Calculated properties

PBE+U predicts that rutile CrO2 in P42/mnm has an E_f of -2.08 eV per atom. As measured, it has a formation enthalpy of -598 kJ/mol (298 K).
DFT (PBE) gives spessartine garnet Mn₃Al₂Si₃O₁₂ (remark: in its own antiferromagnetic order) a magnetic moment per atom of 0.00 μB/atom.
revTPSS predicts that PrNi₅ in #191 has an E_f of -0.21 eV per atom. Measurements on PrNi5 (P6/mmm) find a formation enthalpy of -161 kJ/mol (298 K, uses interpolated dissolution enthalpy for Pr, aluminium solution calorimetry).
revPBE+D3 predicts that V2GeC in P63/mmc (remark: without LO-TO splitting) has a maximum zone-center phonon frequency (no LO-TO splitting) of 709 cm^-1.
LAK gives PbVO₃Cl in #62 a lattice parameter a of 10.325 Å, a b lattice parameter of 5.316 Å and a cell parameter along the c axis of 7.285 Å. Experiment gives PbVO3Cl (Pnma) a = 10.058, b = 5.289, c = 7.187 Å (single crystal, 298 K, single-crystal X-ray diffraction, on the paper's own axes).
r²SCAN+rVV10 gives Hf₂InC MAX phase a volume per atom of 17.4 A^3/atom.
DFT (r2SCAN) predicts that face-centered cubic Pt has a C33 of 331 GPa, a C44 of 55.0 GPa and a C66 of 55.0 GPa. As measured, Pt (Fm-3m) has a C44 of 76.5 GPa (fcc).
DFT (PBEsol) gives Tl₂Hg₃Te₄ in #15 a lattice parameter a of 12.609 Å, a b lattice parameter of 7.433 Å, a cell parameter along the c axis of 13.594 Å and a β of 118.34 deg.
DFT (r2SCAN) gives beryl (Be₃Al₂Si₆O₁₈) a C33 of 288 GPa, a C44 of 65.8 GPa and a C66 of 90.6 GPa. In the lab, it shows a C33 of 283.4 GPa (hexagonal, single crystal, 298 K), a C44 of 67.7 GPa (beryl) and a C66 of 86.6 GPa (beryl, single crystal, bending and twisting rods).
MS2 predicts that MgCu2 in Fd-3m has a lattice parameter a of 6.943 Å. In the lab, MgCu2 (Fd-3m) shows a = 7.04 Å (Cu2Mg type (C15)).
r²SCAN, Reuss's bound at 300 K gives wurtzite InN a compression modulus of 136 GPa. When it is measured, the bulk modulus is 125.5 GPa (powder, x-ray diffraction in a diamond-anvil cell).
revPBE gives D8₈ Mn₅Si₃ an E_f of -0.34 eV per atom. Experiment gives Mn5Si3 (P63/mcm) a formation enthalpy of -200.9 kJ/mol (298 K).